DFT results

compound & symmetry & case & method & remark & highest zone-center phonon [cm-1] & lab value \\
\hline
CN & Pnnm & +1% uniaxial strain along [010] & r2SCAN & without LO-TO splitting & 1345 & unstrained CN (Pbca): highest zone-centre phonon = 2340 cm⁻¹ (20 K, Raman spectroscopy) \\
Bi3SbO4F4 & Cm & - & HSE06+D3(BJ) & without LO-TO splitting & 625 & - \\
SrCu & R$\bar{3}$m, No. 166 & -2% uniaxial strain along [0001] & SevenNet-l3i5 (machine-learned potential) & without LO-TO splitting & 197 & - \\
27R-SiC & R3m & +3% uniaxial strain along [1-100] & r2SCAN & without LO-TO splitting & 952 & unstrained SiC (3C (zinc blende), F-43m): highest zone-centre phonon = 797.5 cm⁻¹ (292 K, FTIR reflectance) \\
MoCl$_{6}$ & P$\bar{3}$1m, No. 162 & at 0.5 GPa & LDA & without LO-TO splitting & 402 & - \\
ZrV$_{2}$CuN & P4/mmm, No. 123 & on the lattice of ZrTi2CuN & HSE06 & without LO-TO splitting & 615 & - \\
Cd$_{7}$S$_{4}$TeSe$_{2}$ & Cm, No. 8 & - & PBEsol & without LO-TO splitting & 286 & - \\
HfRu$_{2}$As$_{2}$ & I4/mmm, No. 139 & - & HSE06 & without LO-TO splitting & 357 & - \\
LaInS$_{2}$ & Amm2, No. 38 & - & PET-OMAD-S (machine-learned potential) & without LO-TO splitting & 256 & - \\
Mg$_{2}$SO & Cmmm, No. 65 & - & r2SCAN & without LO-TO splitting & 549 & - \\
ScCo$_{4}$Au & F$\bar{4}$3m, No. 216 & - & r2SCAN & without LO-TO splitting & 306 & - \\
B1 lead(II) telluride & - & +1.5% uniaxial strain along [110] & r2SCAN & without LO-TO splitting & 22 & unstrained PbTe (rocksalt, Fm-3m): highest zone-centre phonon = 31.46 cm⁻¹ (296 K, inelastic neutron scattering) \\
Be$_{2}$Zn$_{3}$CdSe$_{4}$Te$_{2}$ & P1, No. 1 & - & r2SCAN & without LO-TO splitting & 483 & - \\
Y$_{3}$AlN & Pm$\bar{3}$m, No. 221 & - & HSE06 & without LO-TO splitting & 427 & - \\
La$_{2}$AsO$_{2}$ & I4/mmm, No. 139 & on the lattice of Y2AsO2 & r2SCAN & without LO-TO splitting & 535 & - \\
LuZrPd$_{2}$Sb$_{2}$ & P$\bar{3}$m1, No. 164 & - & PBEsol & without LO-TO splitting & 191 & - \\
ordered In$_{0.4}$Al$_{0.6}$Sb & I$\bar{4}$m2, No. 119 & at 1 GPa & HSE06 & without LO-TO splitting & 335 & - \\
Al$_{2}$In$_{2}$N$_{2}$PAs & Pmm2, No. 25 & -1% biaxial strain in the (100) plane & HSE06 & without LO-TO splitting & 593 & - \\
Pd$_{2}$CuSn$_{4}$ & R$\bar{3}$m, No. 166 & -1.6% biaxial strain in the (10-10) plane & PBEsol & without LO-TO splitting & 238 & - \\
chromium diboride & R$\bar{3}$m, No. 166 & - & MACE-MPA-0 (machine-learned potential) & without LO-TO splitting & 995 & - \\
LuFeNO & P4/mmm, No. 123 & - & HSE06 & without LO-TO splitting & 553 & - \\
Ag$_{2}$Ir$_{5}$ & I4/mmm, No. 139 & - & PET-MAD-S 1.6 (machine-learned potential) & without LO-TO splitting & 195 & - \\
LaPtCu2 & R3m & on the lattice of LaNiCu2 & HSE06 & without LO-TO splitting & 241 & - \\
Ca$_{2}$AgSb & Fm$\bar{3}$m, No. 225 & - & PET-MAD-S 1.6 (machine-learned potential) & without LO-TO splitting & 172 & - \\